Calculated properties

[r2SCAN] hexagonal MnPtGa: magnetic moment = 1.36 Bohr magnetons per atom [experimental value: saturation moment per atom 0.8767 μB (Ni2In type, powder, 4 K, VSM magnetometry)]
[optB88-vdW] C14 Laves phase NbFe2: cell volume per atom = 12.8 Å^3/atom